Pt2TaTi (space group P4/mmm), spin-paired calculation by DFT (r2SCAN) => volume per atom 16 Å³ per atom
La3NaGeS3 (space group I4132) by r2SCAN+rVV10 => volume per atom 27 Å³ per atom
Nb2Ga2GeSi (space group Pmma) by DFT (r2SCAN) => volume per atom 16 Å³ per atom
beta-lithium metatitanate (space group C2/c) by DFT (r2SCAN) => volume per atom 9 Å³ per atom; vs observed: volume = 8.86 Å³/atom (diffraction)
Zr5Si3 (space group I4/mcm) by DFT (r2SCAN) => volume per atom 19 Å³ per atom; vs observed: Zr5Si3 (P63/mcm): volume = 18.71 Å³/atom (diffraction)
SnHfS3 (space group Pnma) by r2SCAN+rVV10 => volume per atom 22 Å³ per atom; vs observed: volume = 23.42 Å³/atom (diffraction)
In2AgAsSe2 (space group I-4m2) by r2SCAN+rVV10 => volume per atom 28 Å³ per atom
AuCs2F (space group Pnma) by r2SCAN+rVV10 => volume per atom 34 Å³ per atom
Zr6SiSb2 (space group Immm) by DFT (r2SCAN) => volume per atom 22 Å³ per atom
Al2Cr3N6 (space group P6322) by DFT (r2SCAN) => volume per atom 8 Å³ per atom
CdPbS2 (space group R-3m) by r2SCAN+rVV10 => volume per atom 23 Å³ per atom
Fe2Mn2BSbAs (space group P4/m) by DFT (r2SCAN) => volume per atom 13 Å³ per atom